Formula, Space group, Case, Theory, Result, expt.
CdZn3O4, No. 8, -, DFT (PBEsol), atomic volume 12.9 Å3/atom, -
TlAsF6, No. 148, fixed KAsF6 cell, HSE06@PBE, calculated min. direct gap 5.984 eV, -
WN, No. 186, -, r2SCAN meta-GGA, B_0 328 GPa, "WN (P-6m2): bulk modulus 342 GPa (powder, hydrostatic volume compression)"
cubic CaTiO3, Pm-3m, at 3 GPa, DFT-LDA, atomic volume 10.9 Å3/atom, CaTiO3 (Pnma) at ambient pressure: volume 11.18 Å³/atom (diffraction)
TaRuN2, No. 194, -, DFT (PBEsol), DOS near E_F (about ±0.2 eV) 0.728 states/eV per atom, -
InNbO4, No. 119, -, DFT (PBEsol), "c33 177.2 GPa; c44 21.70 GPa; ν_H 0.397; speed of sound (longitudinal, polycrystalline) 6.393 km s⁻¹; shear sound speed (polycrystalline) 2.643 km s⁻¹; elastic Debye temperature θ_D 370.2 K", -
TaAl12, No. 204, -, DFT (PBE), DOS near E_F (about ±0.4 eV) 0.465 states/eV per atom, -
Hg3Zn5S8, Pm, +3% uniaxial strain along [010], DFT-LDA, calculated min. direct gap 0.766 eV, -
ZnSnO2, No. 99, -, DFT-LDA, atomic volume 15.8 Å3/atom, -
VSnSe4, No. 164, -0.75% [11-20] uniaxial strain, PBE+D3(BJ), calculated bandgap energy 0.00 eV, -
HfWO4, No. 7, -, PET-OMat-S (machine-learned potential), atomic volume 11.7 Å3/atom, -
Pb3MgS4, No. 166, -, PET-MAD-S 1.6 (machine-learned potential), shear modulus (VRH average) 29.21 GPa; aggregate Young's modulus Y (VRH) 75.44 GPa; c11 89.26 GPa; c12 40.17 GPa; c13 46.26 GPa; c33 99.70 GPa, -
BaCo2Bi2O, No. 123, -, DFT (PBEsol), net magnetic moment μ 0.49 μB per atom, -
orthorhombic NbPO5, No. 62, -, DFT (PBEsol), CBM effective mass 0.81 mₑ, -
Tl6AsSbO6, No. 8, pressurized to 2 GPa, HSE06@PBE, calculated min. direct gap 1.946 eV, -
Cu2In2S3Se, No. 5, -, DFT (PBEsol), "shear modulus (VRH average) 25.13 GPa; aggregate Young's modulus Y (VRH) 67.52 GPa; ν_H 0.344; speed of sound (longitudinal, polycrystalline) 4.539 km s⁻¹; shear sound speed (polycrystalline) 2.215 km s⁻¹; elastic Debye temperature θ_D 266.2 K", -